First-principles data

With LDA, we obtain for monoclinic SrGeNb2O8 [No. 12] (-3% biaxial strain parallel to (001), zero out-of-plane strain) a calculated VBM–CBM gap of 3.89 eV.
With GGA-PBEsol, we obtain for rhombohedral LuScAl2O6 [No. 146] an atomic volume of 9.9 Å3/atom.
With r²SCAN, we obtain for cubic Y4C3 [No. 220] (remark: without LO-TO splitting) a highest optical phonon frequency at Γ of 527 1/cm.
Calculations on monoclinic AgSi [No. 11] (fixed MgSi cell) with r²SCAN yield a density of electronic states g(E) within roughly 0.2 eV on either side of the Fermi level of 0.199 states/eV per atom, an average electron speed at the Fermi level of 9.477 10⁵ m/s, a free-carrier plasma energy averaged over all directions of 5.089 eV and a direction-averaged resistivity scaling figure of merit (ρ0λ) of 19.05 10⁻¹⁶ Ω m².
With r²SCAN, we obtain for rhombohedral Pb2CdSnS4 [No. 160] (remark: without LO-TO splitting) a highest optical phonon frequency at Γ of 244 1/cm.
Calculations on RuPt2CuAl2 [P-4m2] with r²SCAN yield a cell parameter a of 4.070 Å, a unit-cell edge length c of 6.012 Å, a mass per unit volume of 10.15 g/cm^3 and an average nearest-neighbor distance of 2.521 Å.
With HSE12, we obtain for orthorhombic ZrGe [No. 63] (+3% biaxial strain parallel to (001), zero out-of-plane strain) a lowest zone-center optical phonon frequency (negative if imaginary) of 92.27 1/cm.
Calculations on tetragonal Al5Y [No. 123] with MACE-MPA-0 (machine-learned potential) yield an atomic volume of 19.1 Å3/atom.
With GGA-PBEsol, we obtain for tetragonal Ba2TaSnO6 [No. 123] a lowest zone-center optical phonon frequency (negative if imaginary) of -36.32 1/cm.
Calculations on tetragonal TiV2Cr [No. 123] with RPA@r2SCAN yield a ΔHf of 0.04 eV per atom.
Calculations on hexagonal Sn2CGe [No. 186] (-3.6% biaxial strain parallel to (10-10), zero out-of-plane strain) with PET-OMat-S (machine-learned potential) yield an E_strain of 30.58 meV per atom and a direction-averaged in-plane stress σip (positive for tension) of -6.542 GPa.
Calculations on tetragonal KIF [No. 139] with PET-MAD-S 1.6 (machine-learned potential) yield a lowest zone-center optical phonon frequency (negative if imaginary) of 46.56 1/cm.
With PBEsol on HSE06 bands with spin–orbit coupling, we obtain for orthorhombic PNO [No. 24] (-1% isotropic strain within the (010) plane) an electron mobility (directional average, 300 K) of 109.2 cm²/Vs, an electron mobility μn (avg. in strained plane, T = 300 K) of 101.1 cm²/Vs and an electron mobility perpendicular to the strained plane at 300 K of 125.3 cm²/Vs.
With PET-MAD-S 1.6 (machine-learned potential), we obtain for monoclinic ordered KAuSe0.25S0.75 [No. 6] a polycrystalline shear modulus in the Voigt-Reuss-Hill approximation of 4.72 GPa, an E_VRH of 12.61 GPa, a highest Γ-point phonon frequency of the simulation cell of 326.4 1/cm, an enthalpy of mixing ΔH_mix from the Pnma end members KAuS and KAuSe of 0.500 meV per atom, a VRH Poisson's ratio of 0.337 and a longitudinal wave speed cL in a polycrystal of 1.985 km/s.
Calculations on rhombohedral CsNa2InCl6 [No. 146] with LDA yield an atomic volume of 26.1 Å3/atom.
Measurements on ZnSiAs2 (I-42d) find a formation enthalpy of -92.9 kJ/mol. Calculations on ZnSiAs2 [Pna21] with r²SCAN yield a ΔHf of -0.27 eV per atom.
Calculations on cubic ZrPtSi [No. 216] with r²SCAN yield a lowest zone-center optical phonon frequency (negative if imaginary) of 209.6 1/cm.
With HISS, we obtain for tetragonal CaCu4Zn2 [No. 139] (fixed CaAg4Zn2 cell) a calculated VBM–CBM gap of 0.00 eV.
Calculations on trigonal HfV2S4Se2 [No. 164] with rVV10 yield a bulk modulus K of 40 GPa.
Calculations on monoclinic ordered In0.5Al0.25Ga0.25S [No. 5] with r²SCAN yield a long-wavelength index of refraction (isotropic average) of 2.453.
With r²SCAN, we obtain for Lu2B2O4SeS [Cm] a conduction-band effective mass of 0.96 m_0.
Calculations on monoclinic NiPtAg2O4 [No. 10] (-3% [010] uniaxial strain) with DSH (remark: doubtful: the k-points may have missed a band edge, or a crossing of bands) yield a calculated VBM–CBM gap of 2.27 eV.
Calculations on rhombohedral SrPdCuZn [No. 160] with r²SCAN yield a phonon-limited basal-plane resistivity at 300 K of 8.987 micro-ohm cm, a c-axis resistivity due to electron-phonon scattering at 300 K of 45.74 micro-ohm cm, a λep of 0.342 and a mean free path le of conduction electrons at 300 K of 11.69 nm.
With r²SCAN, we obtain for tetragonal B4CO4 [No. 82] (remark: without LO-TO splitting) a highest optical phonon frequency at Γ of 1174 1/cm.
Calculations on Sc2GaP [Cmcm] with PET-OMat-S (machine-learned potential) yield a lowest zone-center optical phonon frequency (negative if imaginary) of 76.92 1/cm.
With GGA-PBEsol, we obtain for tetragonal V2CuAl [No. 123] (remark: without LO-TO splitting) a highest optical phonon frequency at Γ of 372 1/cm.
Calculations on orthorhombic ordered MgS0.6Se0.2Te0.2 [No. 44] (at a pressure of 1 GPa) with r²SCAN (remark: without LO-TO splitting) yield a highest optical phonon frequency at Γ of 388 1/cm.
Calculations on tetragonal Cu2HgI4 [No. 111] with GFN1-xTB (tight binding) (remark: doubtful) yield a conduction-band effective mass of 0.23 m_0.
Calculations on WMo2 [P-1] (+3% biaxial strain in the (010) plane) with r²SCAN yield an atomic volume of 16.3 Å3/atom.
Experiment gives MgMoO4 (C2/m) an optical gap of 4.97 eV (the energy at which the edge's Urbach tails converge, from 100 to 500 K, by optical absorption, on a single crystal). Calculations on orthorhombic MgMoO4 [No. 63] with vdW-DF-cx yield a calculated VBM–CBM gap of 3.76 eV.
With HISS, we obtain for Ge3SeS5 [R3] a calculated VBM–CBM gap of 1.48 eV.
Experiment gives Sr2Pt2Cd (Immm) a volume of 24.86 Å³/atom (293 K, diffraction). With r²SCAN, we obtain for orthorhombic Sr2Pt2Cd [No. 71] an atomic volume of 24.9 Å3/atom.